BInPSb (space group No. 160) was studied in PET-OMat-S+D3(BJ) (machine-learned potential), where its volume equals 22 Å³/atom. sanmartinite (O4WZn) (+0.75% strain applied along the [100] axis) was studied in DFT (LDA), where its volume equals 11 Å³/atom. When unstrained O4WZn (P2/c) is measured, the volume is 11.03 Å³/atom (diffraction). CdPbSe2 (space group No. 123) (at a pressure of 1.5 GPa) was studied in BLYP, where its volume equals 28 Å³/atom. Within PBE+D4, hexagonal GaTe is found to have a volume of 30 Å³/atom. When GaTe (C2/m) is measured, the volume is 29.94 Å³/atom (diffraction). O2PbSn (space group No. 99) (+1% strain applied along the [001] axis) was studied in PBE+D3(BJ), where its volume equals 19 Å³/atom. Within GFN1-xTB (tight binding), ordered Ge0.75Si0.25 (space group No. 156) (-1.2% biaxial strain parallel to (0001)) is found to have a volume of 23 Å³/atom. BePbS2 (space group No. 140) was studied in PET-OMat-S (machine-learned potential), where its volume equals 20 Å³/atom. Within GFN1-xTB (tight binding), AlGa3O6 (space group Cm) is found to have a volume of 11 Å³/atom. Within DFT-PBEsol, NbP (space group No. 109) (-1% strain applied along the [001] axis) is found to have a volume of 15 Å³/atom. Within DFT (LDA), ordered Sr0.5Ca0.5RuO3 (space group No. 121) (+2% strain applied along the [100] axis) is found to have a volume of 11 Å³/atom. tetragonal PbTiO3 (space group P4mm) (-1% biaxial strain in the (110) plane) was studied in DFT-PBE (remark: doubtful: it relaxed to a cell whose proportions differ from the given one's by over 8%), where its volume equals 14 Å³/atom. Experiment gives unstrained PbTiO3 (P4mm) a volume of 12.63 Å³/atom (diffraction). Within PET-OMAD-S (machine-learned potential), ordered Cs0.5K0.5Br (space group No. 166) (at a pressure of 2 GPa) is found to have a volume of 36 Å³/atom. AsGa3PSb (space group No. 156) was studied in PBE+D3, where its volume equals 24 Å³/atom. BiI (space group No. 225) was studied in PBE+D3(BJ), where its volume equals 37 Å³/atom. In experiments on BiI (C2/m), the volume is 39.78 Å³/atom (diffraction). BiCuLi2 (space group No. 225) was studied in vdW-DF-cx, where its volume equals 17 Å³/atom. OSn (space group No. 31) (at a pressure of 3 GPa) was studied in rVV10, where its volume equals 18 Å³/atom. Measurements on OSn (P4/nmm) at ambient pressure find a volume of 18.13 Å³/atom (296 K, diffraction). V2SiN2S2 (space group P-6m2) (-1.6% biaxial strain in the (0001) plane) was studied in DFT-PBE, where its volume equals 11 Å³/atom. half-Heusler BiFeNb (space group No. 216) was studied in PET-OMat-S (machine-learned potential), where its volume equals 19 Å³/atom. Within PET-OMAD-S (machine-learned potential), defect chalcopyrite CdIn2Se4 (space group I-4) (+3.6% biaxial strain in the (100) plane) is found to have a volume of 29 Å³/atom. Within DFT-PBE, L12 Ni3Pt (space group Pm-3m) is found to have a volume of 12 Å³/atom. ordered MoS0.25Se1.5Te0.25 (space group No. 6) (+3% strain applied along the [010] axis) was studied in PBE+D3(BJ), where its volume equals 20 Å³/atom. La5Sn3 (space group No. 193) was studied in PET-OMAD-S (machine-learned potential) (remark: doubtful: it relaxed to a cell whose proportions differ from the given one's by over 8%), where its volume equals 32 Å³/atom. Within DFT (LDA), MnMoO4 (space group Cmmm) (+0.5% biaxial strain in the (010) plane) is found to have a volume of 10 Å³/atom. In experiments on unstrained MnMoO4 (C2/m), the volume is 14.23 Å³/atom (diffraction). Within DFT-PBEsol, Cd2MnO6Si (space group No. 225) (remark: not the ground state) is found to have a volume of 10 Å³/atom. Ca2Ni6P5 (space group I4/mmm) was studied in MACE-MPA-0 (machine-learned potential), where its volume equals 14 Å³/atom. Within PET-MAD-S 1.6 (machine-learned potential), AlGaNP (space group No. 160) (at a pressure of 6 GPa) is found to have a volume of 15 Å³/atom. BiSbTe3 (space group No. 160) (at a pressure of 8 GPa) was studied in PET-MAD-S 1.6 (machine-learned potential) (remark: doubtful: it relaxed to a cell whose proportions differ from the given one's by over 8%), where its volume equals 29 Å³/atom. Within DFT-PBE, Er3MnCo5 (space group R-3) is found to have a volume of 16 Å³/atom. Within DFT-PBEsol, Hf2O6SnSr (space group No. 123) is found to have a volume of 14 Å³/atom. ordered Ge0.5Si0.5S2 (space group No. 115) was studied in r²SCAN+rVV10, where its volume equals 22 Å³/atom. MoTaTiW (space group No. 59) (-3% strain applied along the [100] axis) was studied in DFT-r2SCAN, where its volume equals 16 Å³/atom. NbO4Sc (space group No. 115) (at a pressure of 12 GPa) was studied in PET-OMat-S (machine-learned potential), where its volume equals 10 Å³/atom.